| Formula | Symmetry | Theory | Result | observed |
|---|---|---|---|---|
| VRuMgO6 | P-42_1m | r2SCAN | E_form -2.03 eV/atom | - |
| SbICl2 | P2_1/m | rev-vdW-DF2 | calculated direct gap Eg^dir 2.52 eV | - |
| IrPt2CsSe6 | P-31m | r2SCAN+rVV10 | theoretical density 6.55 g/cc; formation energy ΔEcp relative to the most competing phases -4 meV atom⁻¹; cohesive energy 4.29 eV/atom | - |
| MnCdO3 | Fd-3m | PBE | magnetic moment per atom 0.00 Bohr magnetons per atom | - |
| ZnRu4LiP4 | Cmmm | r2SCAN | magnetic moment per atom 0.00 Bohr magnetons per atom | - |
| CaMgRhH6 | F-43m | r2SCAN | theoretical density 3.52 g/cc; formation energy ΔEcp relative to the most competing phases 55 meV atom⁻¹; D(EF) 0.20 per eV per atom | - |
| CsPaO3 | Fd-3m | r2SCAN | magnetic moment per atom 0.00 Bohr magnetons per atom | - |
| PbMgCa | F-43m | r2SCAN | theoretical density 4.87 g/cc; formation energy ΔEcp relative to the most competing phases 81 meV atom⁻¹; cohesive energy 2.70 eV/atom | - |
| La2MgGe2 | P4/mbm | PBE | E_form -0.76 eV/atom | - |
| CrMn4Se5 | C222_1 | r2SCAN | E_form -0.85 eV/atom | - |
| Al2GdC | R-3m | r2SCAN | theoretical density 4.94 g/cc; formation energy ΔEcp relative to the most competing phases 541 meV atom⁻¹; cohesive energy 4.63 eV/atom; D(EF) 0.24 per eV per atom | - |
| MnInCl3 | Pm-3m | r2SCAN | theoretical density 3.67 g/cc; formation energy ΔEcp relative to the most competing phases 18 meV atom⁻¹; cohesive energy 3.26 eV/atom | - |
| Ir2CeB2 | Fddd | PBE | calculated band gap Eg 0.00 eV | band gap 0 eV (a metal, no gap) |
| Al4Nb4Si2C9 | P-3m1 | r2SCAN | E_form -0.35 eV/atom | - |
| Fe4Rb4O7F2 | P321 | r2SCAN | atomic volume 19.4 Å³ per atom | - |
| rhombohedral YOCl | - | rev-vdW-DF2 | E_form -3.33 eV/atom | YOCl (P4/nmm): formation enthalpy -1005 kJ/mol, or -3.472 eV/atom (powder, 298 K, solution calorimetry in 4 N HCl) |
| Mg2H13B3 | Cc | r2SCAN | magnetic moment per atom 0.00 Bohr magnetons per atom | - |
| YbPt | Cmcm | r2SCAN | largest site-resolved magnetic moment 0.38 Bohr magnetons; magnetization 0.00 T; absolute value of the spin polarization at EF 0.0 %; energy of the lowest non-ferromagnetic order relative to the ferromagnetic state 0.0 meV per magnetic atom | - |
| Zr2Ba3S7 | I4/mmm | PBE | E_form -1.90 eV/atom | - |
| Ca2FeNbO6 | P21/c | r2SCAN+U | E_form -2.92 eV/atom | - |
| UNiAl | P-62m | r2SCAN | E_form -0.37 eV/atom | - |
| ScCuP2Se6 | R3 | rVV10 | theoretical density 4.27 g/cc | - |
| InP3 | R-3m | r2SCAN+rVV10 | bulk modulus B 63 GPa | - |
| MnCd2O4 | I4_1/amd | r2SCAN+U | largest site-resolved magnetic moment 2.64 Bohr magnetons; magnetization 0.39 T; absolute value of the spin polarization at EF 100 %; energy of the lowest non-ferromagnetic order relative to the ferromagnetic state 26 meV per magnetic atom | - |